First-principles data

With PBE, we obtain for ordered Ge0.25Si0.75 (space group Pmn21, #31) a volume per atom of 21.1 Å3/atom.

Calculations on 1T-HfS2 (space group P-3m1) with rev-vdW-DF2 yield a c33 of 40.13 GPa, a c44 of 11.38 GPa and a Poisson's ratio νH in the Hill approximation of 0.213.

With MACE-MPA-0 (machine-learned potential), we obtain for LaFe3Si2 (space group P6/mmm, #191) ((0001) plane strained biaxially by +2.4%) a volume per atom of 15.5 Å3/atom.

With PBE+U, we obtain for LiNiInF6 (space group P-31c, #163) a magnetic moment of 0.22 μ_B/atom.

Calculations on RuNiCu2 (space group P4/mmm, #123) with PET-OMat-S (machine-learned potential) yield a G_VRH of 52.70 GPa, a VRH-averaged elastic modulus E of 142.9 GPa, a c11 of 205.7 GPa, a c12 of 160.3 GPa, a c13 of 147.0 GPa and a c33 of 181.1 GPa.

With PBEsol, we obtain for Pb2ZrTiO6 (space group P4mm) (+1.5% uniaxial strain along [100]) a volume per atom of 13.4 Å3/atom.

With rigid-ion Morse (force field), we obtain for BaAl2ZrO6 (space group P4/mmm, #123) (remark: without LO-TO splitting) an ω_max(Γ) of 883 cm⁻¹.

Calculations on ordered Hg0.5Zn0.5Te (space group P-4m2, #115) ((110) plane strained biaxially by +1.5%) with PBE yield a volume per atom of 33.4 Å3/atom.

With HSEsol, we obtain for RbCuAlN2 (space group P-4m2, #115) ((001) plane strained biaxially by +1%) a magnetic moment of 0.20 μ_B/atom.

With PBE, we obtain for ZrNb3C4 (space group R-3m, #166) ((0001) plane strained biaxially by -3%) an ε⊥ (normal to the (0001) plane) of 2.053 %.

With PBE, we obtain for BaCaNb2O6 (space group Amm2) a volume per atom of 13.5 Å3/atom.

Calculations on ZrO2 (space group P42/nmc, #137) with MACE-MPA-0 (machine-learned potential) (remark: without LO-TO splitting) yield an ω_max(Γ) of 598 cm⁻¹. When it is measured, the highest zone-centre phonon is 648 cm⁻¹ (tetragonal, powder, Raman spectroscopy).

Calculations on ordered PbS0.5Se0.5 (space group R-3m, #166) ((0001) plane strained biaxially by -0.75%) with PW91 yield a theoretical band gap Eg of 0.35 eV. As measured, unstrained PbS0.5Se0.5 (alloy, Fm-3m) has a band gap of 0.33 eV (300 K).

Calculations on Mo6AlSn (space group Pm-3, #200) with LDA yield a volume per atom of 15.3 Å3/atom.

With PET-MAD-S 1.6 (machine-learned potential), we obtain for Al6N5P (space group P3m1, #156) a ΔHf of -1.34 eV/atom.

Calculations on ordered NaMg0.5Zn0.5 (space group P63/mmc, #194) with LDA yield a crystallographic density Dx of 2.390 g cm⁻³, a mean nearest-neighbor separation of 2.917 angstrom, an a-axis lattice constant of 4.839 angstrom, a c-axis lattice parameter of 9.296 angstrom and an average distance from the Zn site to its 11 nearest neighbors of 3.073 angstrom.

With revPBE, we obtain for Lu2LaAlO6 (space group I4/m, #87) (remark: doubtful) a hole eff. mass (directional harmonic avg.) of 1.583 mₑ.

With r2SCAN, we obtain for In5AlSb6 (space group P3m1, #156) (lattice fixed to that of Ga5AlSb6) a theoretical direct gap Eg,dir of 1.014 eV.

Calculations on 4H-ZnS (space group P63mc, #186) with Stillinger-Weber (force field) yield an energy relative to the P3m1 phase of 0.00 meV per atom.

Calculations on Cs2AgAuI3Cl3 (space group Amm2) (Amm2 order with 33% unlike pairs) with PBE yield a ΔHf of -0.98 eV/atom.

With PBEsol, we obtain for CdZnSSe (space group P3m1, #156) (-3% (0001) biaxial strain, out-of-plane dimension fixed) (remark: doubtful) a strain energy of 19.43 meV per atom.

With LDA, we obtain for a two-dimensional crystal of ordered W0.25Mo0.75O3 (remark: doubtful) an ionization potential (IP) of 8.83 eV.

With MACE-MPA-0+D3(BJ) (machine-learned potential), we obtain for Zn3S2Se (space group C222, #21) a volume per atom of 18.7 Å3/atom.

With PBEsol, we obtain for CaMgCuO3 (space group Imm2, #44) a ΔHf of -2.01 eV/atom.